{"formula": "Fe-Co-Pt compound FeCo₂Pt", "sg": "I4̄m2", "xc": "PBEsol", "C12 [GPa]": 196.9, "C13 [GPa]": 187.9, "C33 [GPa]": 340.9, "C44 [GPa]": 137.4, "maximum atom-resolved spin moment [μ_B]": 2.736, "isotropic Poisson ratio (VRH)": 0.305}
{"formula": "MgCoAs", "sg": "Pnma", "case": "(110) surface, 10.1 Å film", "xc": "r²SCAN+rVV10", "remark": "doubtful", "electronic density of states near the Fermi level (within about 0.2 eV) [states/eV per atom]": 0.359, "spin polarization P close to the Fermi level [%]": 1.39, "maximum atom-resolved spin moment [μ_B]": 1.592}
{"formula": "PtAg3", "sg": "R-3m", "xc": "HISS", "calculated energy band gap [eV]": 0.00}
{"formula": "Ti2Nb2NiCu3", "sg": "Pmm2", "xc": "SevenNet-0 (machine-learned potential)", "Debye temperature (elastic) [K]": 283.6}
{"formula": "TaTi3V4Si4", "sg": "I4mm", "xc": "PET-MAD-S 1.6 (machine-learned potential)", "atomic volume [Å^3/atom]": 14.4}
{"formula": "FePd8", "sg": "I4/mmm", "case": "(110) surface, 11.6 Å film", "xc": "r2SCAN", "surface energy per unit area [J m-2]": 1.68}
{"formula": "B1 thulium monoantimonide", "xc": "r2SCAN", "atomic volume [Å^3/atom]": 29.9, "expt.": "volume = 29.65 Å³/atom (diffraction)"}
{"formula": "V-Ru compound V₅Ru", "sg": "Cmmm", "xc": "r2SCAN", "electronic density of states near the Fermi level (within about 0.4 eV) [states/eV per atom]": 1.000}
{"formula": "Pt3Ag2", "sg": "P-3m1", "xc": "r2SCAN", "calculated energy band gap [eV]": 0.00}
{"formula": "ordered Mg₀.₂Cd₀.₄Hg₀.₄Te", "sg": "Cm", "case": "neutral Hg interstitial, 30 atoms per supercell, pure elements as reference", "xc": "AM05", "remark": "doubtful: it includes the strain energy of another functional's geometry", "energy of formation [eV]": 1.09}
{"formula": "Sr₂CaBN₃", "sg": "P4/mmm", "xc": "SCAN+rVV10", "remark": "doubtful", "hole eff. mass (directional harmonic avg.) [m_e]": 0.659}
{"formula": "LaPtSbO₆", "sg": "P312", "case": "(112̄0) surface plane, thickness t = 7.9 Å", "xc": "vdW-DF2", "remark": "doubtful: it includes the strain energy of another functional's geometry", "surface energy per unit area [J m-2]": 1.44}